DFT results

| Formula | Space group | Case | Theory | Remark | Result | experimental value |
|---|---|---|---|---|---|---|
| AsAuSe2Y4 | Cmmm, orthorhombic | - | PET-OMAD-S (machine-learned potential) | - | volume 23.7 Å³ per atom | - |
| C7H4I2Se | P21/m, monoclinic | - | PET-MAD-S 1.6+D3(BJ) (machine-learned potential) | without LO-TO splitting | highest zone-center phonon 3170 cm⁻¹ | - |
| orthorhombic-I ZrO2 | Pbca | +1.6% biaxial strain in the (001) plane, other dimensions held | r2SCAN | - | mean distance to the nearest neighbour 2.111 Å; shortest distance from O to its first shell of neighbours 2.076 Å; longest distance from O to its first shell of neighbours 2.252 Å | - |
| Cd7Ru3 | Im-3m, cubic | - | SevenNet-0 (machine-learned potential) | - | formation energy 0.24 eV per atom | - |
| FNO | P212121, orthorhombic | - | LDA | - | volume 12.7 Å³ per atom | - |
| Al2O6Te | P-31m, trigonal | +3% (11-20) biaxial strain, out-of-plane dimension fixed | LDA | - | calculated smallest direct gap 1.302 eV | - |
| ordered Ga0.2Al0.8P0.4Sb0.5As0.1 | C2, monoclinic | (001)-plane biaxial strain: +2% | r2SCAN | - | electron effective mass 0.21 electron masses | - |
| Fe7Ni2 | P-3m1, trigonal | +3.6% (0001) biaxial strain, out-of-plane dimension fixed | BEEF-vdW | - | density of states within about 0.2 eV of the Fermi level 1.051 states/eV per atom; spin polarisation near the Fermi level -71.83 %; largest spin moment on one atom 2.728 μB | - |
| Pt3V | Pm-3m, cubic | at 3 GPa | r2SCAN | - | volume 14.8 Å³ per atom | Pt3V (Pm-3m) at ambient pressure: volume 14.49 Å³/atom (diffraction) |
| MgSn3 | P4/mmm, tetragonal | - | PET-OMat-S (machine-learned potential) | - | highest zone-centre vibration of the computed cell 131.3 cm⁻¹ | - |
| HfS2 | Pca21, orthorhombic | - | HSE06 | - | calculated band gap 1.95 eV | HfS2 (phase not stated): band gap 2.0 eV (bulk) |
| CeF6K2 | P-62m, hexagonal | - | HSE06 | - | calculated band gap 4.44 eV | - |
| GdP2Y | R-3m, rhombohedral | +2.4% (0001) biaxial strain, out-of-plane dimension fixed | PBEsol | - | density of states within about 0.2 eV of the Fermi level 0.108 states/eV per atom; spin polarisation near the Fermi level 21.08 %; largest spin moment on one atom 6.793 μB; energy relative to the unstrained cell 15.36 meV/atom; mean in-plane stress, positive in tension 4.523 GPa | - |
| AlMgScTe4 | I-4, tetragonal | uniaxial strain ε = -1% along [110] | HSE06 | - | lattice constant c 12.68 Å; density 4.159 g/cm³; mean distance to the nearest neighbour 2.678 Å; shortest distance from Sc to its first shell of neighbours 2.798 Å; longest distance from Sc to its first shell of neighbours 2.801 Å; mean transverse strain 0.275 % | - |
| GeSeTe | - | 2D sheet, both in-plane lattice constants changed by +0.5% | r2SCAN | - | lowest optical phonon at the zone centre (negative if imaginary) 62.93 cm⁻¹ | - |
| CCsN | Pmmn, orthorhombic | - | LDA | - | calculated band gap 4.42 eV | - |
| AgPS | Pnma | +1.5% shear strain between [010] and [100] | WC | - | density of states within about 0.4 eV of the Fermi level 0.068 states/eV per atom; energy relative to the unstrained cell -0.046 meV/atom; shear stress -0.013 GPa | - |
| CrN | I4/mmm, tetragonal | - | r2SCAN | - | volume 9.0 Å³ per atom | CrN (Fm-3m): volume 8.92 Å³/atom (diffraction) |
| HgZnSn2Sb4 | Aem2 | - | PBEsol | - | volume 32.8 Å³ per atom | - |
| CrLaO4 | I41/a, tetragonal | - | PET-OMat-S (machine-learned potential) | - | lowest optical phonon at the zone centre (negative if imaginary) 104.3 cm⁻¹ | - |
| Ca2NiAsO6 | I4/m | - | PBE+U | - | volume 11.2 Å³ per atom | - |
| CuMoTi2 | Fm-3m, cubic | - | r2SCAN | - | formation energy -0.12 eV per atom | - |
| Ge2Ir | Fm-3m, cubic | - | BLYP | - | formation energy -0.17 eV per atom | - |
| Te3V | Cmcm, orthorhombic | at 1 GPa | rev-vdW-DF2 | - | density of states within about 0.2 eV of the Fermi level 0.525 states/eV per atom | - |
| spinel CdGa2O4 | Fd-3m, cubic | at 4 GPa | HLE17 | doubtful | hole mass (harmonic mean over directions) 1.682 m_e | - |
| AuCu2Te6 | P-31m, trigonal | - | OFR2 | - | volume 23.8 Å³ per atom | - |
| AgCuHgSe4Sn | Ama2, orthorhombic | - | r2SCAN | - | density 6.323 g/cm³; mean distance to the nearest neighbour 2.497 Å; lattice constant a 8.268 Å; lattice constant b 8.251 Å; lattice constant c 12.42 Å | - |
| Co2Nb3PdSi3 | P3m1, trigonal | - | PBEsol | - | volume 15.6 Å³ per atom | - |
| AgAuBa2In | Imm2, orthorhombic | uniaxial strain ε = +1.2% along [010] | PBEsol | - | density of states within about 0.2 eV of the Fermi level 0.668 states/eV per atom; energy relative to the unstrained cell 0.446 meV/atom; uniaxial stress, positive in tension 0.436 GPa | - |
| pyrochlore O7Sc2Si2 | Fd-3m, cubic | under +6.75% shear between [001] and [110] | SCAN | doubtful | hole mass (harmonic mean over directions) 1.408 m_e | - |
| CuNb | P4/mmm, tetragonal | - | MACE-MPA-0 (machine-learned potential) | - | lowest optical phonon at the zone centre (negative if imaginary) 148.4 cm⁻¹ | - |
| ordered Na0.5Li0.5TaS2 | P-3m1, trigonal | - | PET-OMAD-S (machine-learned potential) | without LO-TO splitting | highest zone-center phonon 377 cm⁻¹ | - |